We ran MACE-MPA-0 (machine-learned potential) on LaO6SbSr2 (C2/m) and found that its Hill-averaged shear modulus GH is 39.72 GPa, its VRH-averaged elastic modulus E is 106.7 GPa, its Poisson's ratio from the Hill-averaged bulk and shear moduli is 0.343, its polycrystalline longitudinal elastic wave velocity vl is 5.422 km s⁻¹, its polycrystalline transverse sound velocity is 2.650 km s⁻¹ and its ΘD (elastic) is 354.6 K. When MnSe4Zn3 (P-43m) is calculated with MACE-MPA-0 (machine-learned potential), the Hill-averaged shear modulus GH is 16.82 GPa, the VRH-averaged elastic modulus E is 41.68 GPa, the elastic stiffness c11 is 45.55 GPa, the elastic stiffness c12 is 17.10 GPa, the elastic stiffness c44 is 18.82 GPa and the largest normal-mode wavenumber at the simulation cell's Brillouin-zone center is 206.2 cm⁻¹. When Ga7N3Sb4 (R3) is calculated with PET-OMat-S (machine-learned potential), the Hill-averaged shear modulus GH is 38.72 GPa, the VRH-averaged elastic modulus E is 98.16 GPa, the elastic stiffness c11 is 132.1 GPa, the elastic stiffness c12 is 37.48 GPa, the elastic stiffness c13 is 38.13 GPa and the elastic stiffness c33 is 141.8 GPa. We ran SevenNet-0+D3(BJ) (machine-learned potential) on ZrTeHCl (R3m) and found that its Hill-averaged shear modulus GH is 13.32 GPa, its VRH-averaged elastic modulus E is 35.54 GPa, its elastic stiffness c11 is 69.49 GPa, its elastic stiffness c12 is 28.63 GPa, its elastic stiffness c13 is 20.20 GPa and its elastic stiffness c33 is 50.00 GPa. We ran SevenNet-0 (machine-learned potential) on GaB2P3 (P3m1) and found that its Hill-averaged shear modulus GH is 46.86 GPa, its VRH-averaged elastic modulus E is 124.3 GPa, its elastic stiffness c11 is 181.2 GPa, its elastic stiffness c12 is 86.25 GPa, its elastic stiffness c13 is 82.61 GPa and its elastic stiffness c33 is 210.4 GPa. When MoNb3W2 (Amm2) is calculated with PET-OMat-S (machine-learned potential), the Hill-averaged shear modulus GH is 63.38 GPa, the VRH-averaged elastic modulus E is 173.8 GPa, the Poisson's ratio from the Hill-averaged bulk and shear moduli is 0.371, the polycrystalline longitudinal elastic wave velocity vl is 5.060 km s⁻¹, the polycrystalline transverse sound velocity is 2.291 km s⁻¹ and the ΘD (elastic) is 299.0 K. In experiments on BeTe (F-43m), the C11 is 89 GPa (film, Raman frequencies of folded acoustic phonons). When zinc-blende BeTe is calculated with LDA, the Hill-averaged shear modulus GH is 43.53 GPa, the VRH-averaged elastic modulus E is 106.7 GPa, the elastic stiffness c11 is 107.2 GPa, the elastic stiffness c12 is 43.35 GPa and the elastic stiffness c44 is 53.58 GPa. When S4SiTi (I4_1/amd) is calculated with PET-OMat-S (machine-learned potential), the Hill-averaged shear modulus GH is 40.38 GPa, the VRH-averaged elastic modulus E is 103.6 GPa, the elastic stiffness c11 is 117.1 GPa, the elastic stiffness c12 is 34.49 GPa, the elastic stiffness c13 is 57.97 GPa and the elastic stiffness c33 is 228.3 GPa. We ran PBEsol on BrK2N3 (P4/mbm) and found that its Hill-averaged shear modulus GH is 11.34 GPa, its VRH-averaged elastic modulus E is 28.63 GPa, its elastic stiffness c11 is 39.88 GPa, its elastic stiffness c12 is 18.39 GPa and its elastic stiffness c13 is 7.34 GPa. When LiClF2 (C2/m) is calculated with PET-MAD-S 1.6+D3(BJ) (machine-learned potential), the Hill-averaged shear modulus GH is 13.40 GPa, the VRH-averaged elastic modulus E is 36.00 GPa, the Poisson's ratio from the Hill-averaged bulk and shear moduli is 0.343, the polycrystalline longitudinal elastic wave velocity vl is 4.612 km s⁻¹, the polycrystalline transverse sound velocity is 2.256 km s⁻¹ and the ΘD (elastic) is 323.6 K. When AlF5KRb (Pmmm) is calculated with vdW-DF3-opt2, the Hill-averaged shear modulus GH is 17.57 GPa, the VRH-averaged elastic modulus E is 44.14 GPa, the Poisson's ratio from the Hill-averaged bulk and shear moduli is 0.256, the polycrystalline longitudinal elastic wave velocity vl is 4.212 km s⁻¹ and the polycrystalline transverse sound velocity is 2.412 km s⁻¹. We ran PET-OMat-S (machine-learned potential) on Cr5S4 (I4/m) (remark: not the ground state) and found that its Hill-averaged shear modulus GH is 80.67 GPa, its VRH-averaged elastic modulus E is 170.4 GPa, its elastic stiffness c11 is 153.5 GPa, its elastic stiffness c12 is 30.87 GPa, its elastic stiffness c13 is 15.40 GPa and its elastic stiffness c33 is 146.5 GPa. When KRhSe2 (R3m) is calculated with PET-OMAD-S (machine-learned potential), the Hill-averaged shear modulus GH is 27.20 GPa, the VRH-averaged elastic modulus E is 70.24 GPa, the elastic stiffness c11 is 107.8 GPa, the elastic stiffness c12 is 44.60 GPa, the elastic stiffness c13 is 35.39 GPa and the elastic stiffness c33 is 71.49 GPa. When C4Hf2NbV (Pmmm) is calculated with MACE-MPA-0 (machine-learned potential), the Hill-averaged shear modulus GH is 182.2 GPa, the VRH-averaged elastic modulus E is 446.9 GPa, the Poisson's ratio from the Hill-averaged bulk and shear moduli is 0.226, the polycrystalline longitudinal elastic wave velocity vl is 7.195 km s⁻¹, the polycrystalline transverse sound velocity is 4.281 km s⁻¹ and the ΘD (elastic) is 625.9 K. When In2KLiSe4 (I-4) is calculated with PBEsol, the Hill-averaged shear modulus GH is 6.34 GPa, the VRH-averaged elastic modulus E is 17.26 GPa, the elastic stiffness c11 is 52.43 GPa, the elastic stiffness c12 is 23.48 GPa and the elastic stiffness c13 is 19.91 GPa. We ran MACE-MPA-0 (machine-learned potential) on AgAu6CuSc4 (I4mm) and found that its Hill-averaged shear modulus GH is 51.33 GPa, its VRH-averaged elastic modulus E is 134.2 GPa, its largest normal-mode wavenumber at the simulation cell's Brillouin-zone center is 221.0 cm⁻¹, its ΔE_mix vs. P4mm Sc2Au3Ag and P4mm Sc2Au3Cu is 5.960 meV per atom, its Poisson's ratio from the Hill-averaged bulk and shear moduli is 0.307 and its polycrystalline longitudinal elastic wave velocity vl is 4.008 km s⁻¹.